iron thiophosphate (FePS<sub>3</sub>) [C2/m, #12] / HSE06 hybrid DFT / theoretical E<sub>g</sub> (direct): 2.76 eV
Cr<sub>3</sub>RbO<sub>8</sub> [P-3, #147] / HSE06 hybrid DFT / theoretical E<sub>g</sub> (direct): 3.19 eV
MnNiMgO<sub>4</sub> [Cmmm, #65] / r²SCAN+U / theoretical E<sub>g</sub> (direct): 2.57 eV
Mg6Bi3As [Ia-3] / HSE06 hybrid DFT / theoretical E<sub>g</sub> (direct): 1.05 eV
Al<sub>2</sub>MnCaO<sub>6</sub> [C2/m, #12] / r²SCAN+U / theoretical E<sub>g</sub> (direct): 3.30 eV
BaHfN2 [P4/nmm] / HSE06 hybrid DFT / theoretical E<sub>g</sub> (direct): 2.32 eV [experimental value: smallest direct gap = 2.18 eV (298 K, diffuse reflectance)]
AgIn<sub>2</sub>O<sub>6</sub>H<sub>4</sub> [P-1, #2] / HSE06 hybrid DFT / theoretical E<sub>g</sub> (direct): 3.01 eV / theoretical SOC-corrected band gap: 2.66 eV
La<sub>3</sub>BaAs<sub>3</sub>S [Cmcm, #63] / r2SCAN meta-GGA / theoretical E<sub>g</sub> (direct): 0.15 eV